Calculated properties

ZnMgTh₂As₂N₂ [P4̄m2] by DFT-r2SCAN -> bulk modulus 80 GPa
KMgHfF7 [Cmcm] by DFT-HSE06 -> calculated minimum direct band gap 9.24 eV
Zr₂ScC₃ [C2/m] by DFT-r2SCAN -> density ρ 5.62 g/cm^3, energy above the convex hull of competing phases 78 meV per atom, cohesive energy 7.16 eV per atom, N(EF) 0.35 per eV per atom
Cu2MgSnSe4 [I-4] by DFT-r2SCAN -> density ρ 5.07 g/cm^3, energy above the convex hull of competing phases 21 meV per atom, cohesive energy 3.47 eV per atom [measured: Cu2MgSnSe4 (tetragonal, I-42m): density 5.197 g/cm³ (X-ray density)]
ZnTe [P4₂/mnm] by r²SCAN+rVV10 -> volume per atom 29.7 Å³/atom [measured: ZnTe (F-43m): volume 28.22 Å³/atom (diffraction)]
Lu4In2Se7 [P21/m] by r²SCAN+rVV10 -> magnetic moment 0.00 Bohr magnetons per atom
VMg₂O₃ [Immm] by DFT-r2SCAN -> largest local moment 2.13 μB, spontaneous magnetization 0.00 T, ferromagnetic stabilization energy relative to the lowest competing magnetic order -223 meV per magnetic atom
SnCdNi₆N₂ [Fm3̄m] by DFT-r2SCAN -> volume per atom 11.3 Å³/atom